Calculated properties

## (100)-oriented TiIrSi2 surface (Pmn21, no. 31), slab thickness = 3.9 Å
r2SCAN meta-GGA results
work function Φ: 4.8 eV

## stishovite (SiO2) (P42/mnm, no. 136), (110) facet, slab thickness = 11.9 Å
HSE06@PBE results
theoretical bandgap energy: 6.1 eV
experimental value: bulk SiO2 (P42/mnm): optical gap = 8.75 eV (single crystal, 290 K, optical absorption threshold)

## (110)-oriented NbC surface (F-43m, no. 216), slab thickness = 10.3 Å
DFT (PBE) results
surface energy per unit area: 1.9 J/m²
experimental value: NbC (Fm-3m): mean surface energy = 2.35 J/m²

## YScInN3 (Cm, no. 8), C_{N} center (site 2 of 6), 1-in-12 replacement
r2SCAN meta-GGA results
a-axis length: 17.16 angstrom
unit-cell edge length b: 3.340 angstrom
cell length c: 5.795 angstrom
average of the 6 shortest interatomic distances from the doping site: 2.367 angstrom
relative variation of the volume per atom: 0.864 %

## double perovskite Cs2AgInF6 (Fm-3m)
r2SCAN meta-GGA results
volume: 19 Å^3/atom

## orthorhombic Bi2Se3 (Pnma), sheet, 1 layer
HSE06@PBE results
conduction band minimum below the vacuum level: 4.2 eV

## HfZrTiN3 (Imm2, no. 44)
MACE-MPA-0 (machine-learned potential) results
shear modulus (VRH average): 129.3 GPa
Hill-averaged Young's modulus: 332.5 GPa
VRH Poisson's ratio: 0.285
longitudinal wave velocity of the polycrystalline aggregate: 6.984 km/s
transverse sound velocity v_t of the polycrystalline aggregate: 3.827 km/s
Debye temperature Θ_D from the average sound velocity: 566.6 K

## Fe3Ni4 (C2/m, no. 12)
SevenNet-0 (machine-learned potential) results
lowest ω_opt(Γ) (< 0 if imaginary): 85.27 cm⁻¹